formula, space group, case, theory, atomic volume [A^3/atom], lab value
As2O3, R3m, -2% uniaxial strain along [1-100], r2SCAN+D3(BJ), 17.9, "unstrained As2O3 (P21/c): volume 16.34 Å³/atom (298 K, diffraction)"
Ru3CuAl4, "Pmmm, orthorhombic", -, DFT (r2SCAN), 13.2, -
ordered Sn0.8Si0.2S0.8Se1.2, "P3m1, trigonal", -, r2SCAN+D3(BJ), 23.9, -
Nb3Ru2Mo2, "R-3m, rhombohedral", -, HISS, 15.6, -
Bi2S2Te, Immm, -, hybrid DFT (HSE06), 32.4, -
Co2PtPd, "P4/mmm, tetragonal", FM state, DFT (LDA), 12.5, -
Sc3Co2Zn, "P4/mmm, tetragonal", spin-paired calculation, hybrid DFT (HSE06), 16.2, -
MnAl6Sn2, "P-62m, hexagonal", -, MACE-MPA-0 (machine-learned potential), 18.4, -
ordered AlP0.625As0.375, "Pm, monoclinic", -, DFT-PBEsol, 21.4, -
Cr, Im-3m, -, DFT (r2SCAN), 11.2, volume 11.99 Å³/atom (diffraction)
ZnNiO2, "Pmmm, orthorhombic", -, PET-OMat-S (machine-learned potential), 9.8, -
bcc Hf, -, -, r2SCAN+SOC, 22.1, Hf (P63/mmc): volume 22.38 Å³/atom (diffraction)